DFT results

Ga2Se3 in I41md; r2SCAN meta-GGA; volume: 28 Å³ per atom [expt.: Ga2Se3 (Cc): volume 24.56 Å³/atom (diffraction)]
anorpiment (As2S3) in P-1; rVV10; volume: 25 Å³ per atom [expt.: volume 24.42 Å³/atom (diffraction)]